Calculated properties

PBEsol run on CdIn2Se4 in P-42m, Al substituting for Cd, under +1% of biaxial strain in the (001) plane, 1 in 4 finished: theoretical widest gap near the Fermi level = 0.805 eV, theoretical gap between filled and empty levels = 0.000 eV; vs experiment: undoped CdIn2Se4 (α, P-42m): band gap = 1.51 eV (300 K, indirect, absorption)
HSE06@PBE run on 2H-SnS2, 2D sheet, 2L finished: theoretical band gap = 2.3 eV; vs experiment: SnS2 (P-3m1): band gap = 2.27 eV (monolayer)
PBE run on Li2BiNbO6(11-20) surface in R-3, t_film = 7.9 Å finished: theoretical band gap = 1.0 eV
r²SCAN+D3(BJ) run on α-Bi2Se3, 2D sheet, 2L finished: theoretical band gap = 0.8 eV; vs experiment: Bi2Se3 (tetradymite-type, 6 quintuple layers, R-3m): optical gap = 0.5 eV (few layers, film, 6 layers, optical absorption)
HSE06@PBE run on CuPt-ordered Ga2PAs(11-20) surface, t_film = 8.0 Å finished: electron affinity = 3.7 eV
r²SCAN+D3(BJ) run on S-phase MgCuAl2, neutral vacancy on the Al sublattice, 32-atom supercell, referenced to the pure elements (remark: doubtful: it includes the strain energy of another functional's geometry) finished: defect formation energy = 1.9 eV
PBEsol run on C11b Hf2Cu, neutral Hf on the Cu site, -1% biaxial strain in the (001) plane, 27-atom supercell finished: mean outward shift of the defect site's first shell of neighbours = 0.029 Å, largest shift of a host atom = 0.060 Å
MACE-MPA-0+D3(BJ) (machine-learned potential) run on stishovite (SiO2) in P42/mnm finished: volume = 8 Å³/atom; vs experiment: volume = 7.75 Å³/atom (diffraction)
PBEsol run on CaMgSi, film, in (010) orientation,, thickness of about 9 Å, with substitution of the outermost Mg by Pb finished: density of states within about 0.2 eV of the Fermi level = 0.205 states/eV per atom
PBE run on GaAl2P3(1 0 0) surface in I-4m2, t_film = 7.7 Å finished: surface energy = 0.8 J/m2
PBE0 run on Na3Cu5O4 in Cm, neutral O vacancy (next to 2 Cu), 24-atom cell finished: theoretical widest gap near the Fermi level = 2.386 eV, theoretical gap between filled and empty levels = 2.386 eV
PBE run on anti-CdI2-type Ti2O(10-10) surface, t_film = 12.9 Å finished: density of states within about 0.2 eV of the Fermi level = 1.048 states/eV per atom
PBE+D3(BJ) run on WMoS3Se in P3m1, neutral S-on-Mo antisite (next to 6 S), 36-atom cell finished: mean outward shift of the defect site's first shell of neighbours = 0.056 Å, largest shift of a host atom = 0.098 Å
PBEsol run on hexagonal Li3Sb in P6_3/mmc, neutral interstitial O atom, 24-site supercell, μ_Sb at the Sb-rich limit finished: defect formation energy = -2.5 eV
r²SCAN run on B2 YCu finished: density of states within about 0.4 eV of the Fermi level = 0.621 states/eV per atom, shear modulus (Hill average) = 35.51 GPa, Young's modulus (Hill average) = 91.93 GPa, elastic constant C11 = 119.0 GPa, elastic constant C12 = 52.31 GPa, elastic constant C44 = 37.05 GPa; vs experiment: C11 = 113.4 GPa (300 K, experiment quoted from Morris et al. 2004), C12 = 47.7 GPa, C44 = 32.3 GPa (300 K, experiment quoted from Morris et al. 2004)
PBEsol run on spinel Ni2GeO4 finished: lattice constant a = 8.199 Å; vs experiment: a = 8.2 Å (spinel)